With PBE0@PBE, we obtain for the trigonal ordered Ge0.25Si0.75(11-20) surface (P3m1) (3.8 Å layer with hydrogen surface passivation) a calculated E_g (direct) of 4.683 eV.

With SCAN, we obtain for the cubic K2PtBr6(111) surface (Fm-3m) (slab thickness = 17.3 Å) a calculated E_g (direct) of 1.596 eV.

With HSE06+D3(BJ), we obtain for the B1 LiCl(110) surface (slab thickness = 7.2 Å) a calculated E_g (direct) of 6.388 eV. When bulk LiCl (Fm-3m) is measured, the optical gap is 8.6 eV (lowest absorption peak).

Calculations on a 2D form of alpha-GeSe (Pnma) (1 monolayer) with DFT-LDA yield a calculated E_g (direct) of 1.076 eV. Measurements on GeSe (Pnma) find a smallest direct gap of 1.52 eV (nanostructure, 4 layers, diffuse reflectance).

With HSE03, we obtain for the wurtzite CdTe(10-10) surface (slab thickness = 4.0 Å) a calculated E_g (direct) of 2.380 eV. Experiment gives CdTe (P63mc) a band gap of 1.47 eV (film, UV-Vis absorption).

Calculations on a 2D form of monoclinic SnPtS4 (C2/m) (N = 2 layers) with HSE06@PBE yield a calculated E_g (direct) of 2.223 eV.

Calculations on the (110) surface of rock-salt PbSe (Fm-3m) (13.1 Å film) with HSE06@PBE yield a calculated E_g (direct) of 1.411 eV. In the lab, bulk PbSe (rocksalt, Fm-3m) shows a smallest direct gap of 0.29 eV (300 K).

With PBE0@PBE, we obtain for a (110) slab of BaTe (ca. 10 Å thick, outermost barium exchanged for cadmium) a calculated E_g (direct) of 1.573 eV.

Calculations on the monoclinic Na2AgIn3S6(010) surface (C2/m) (slab thickness = 11.3 Å) with r²SCAN yield a calculated E_g (direct) of 2.451 eV.

With HSE06@PBE, we obtain for the β-GaAlO3(100) surface (slab thickness = 17.7 Å) a calculated E_g (direct) of 5.159 eV. In experiments on GaAlO3 (alloy, R-3c), the band gap is 6.45 eV (film, XPS energy-loss onset).

Calculations on the wurtzite AlP(11-20) surface (slab thickness = 9.7 Å) with HSE yield a calculated E_g (direct) of 2.659 eV. In the lab, bulk AlP (zincblende, F-43m) shows a smallest direct gap of 3.63 eV (at zone centre, extrapolated to 0 K).

With DFT-LDA, we obtain for the orthorhombic ordered Sc0.5In0.5N(010) surface (Pmmn) (slab thickness = 4.6 Å) a calculated E_g (direct) of 1.808 eV.

With HSE, we obtain for the rutile-type MgH2(100) surface (slab thickness = 6.7 Å) a calculated E_g (direct) of 4.566 eV.

Calculations on a (110) film of InSb (about 9 Å thick) with GGA-PBE yield a calculated E_g (direct) of 0.728 eV.

With PBE+D3, we obtain for the tetragonal ordered Cs0.5Li0.5Br(100) surface (P4/nmm) (slab thickness = 10.5 Å) a calculated E_g (direct) of 4.188 eV.

Calculations on the (11-20) surface of Cd2SSe (R3m) (6.4 Å film) with HSE yield a calculated E_g (direct) of 2.514 eV.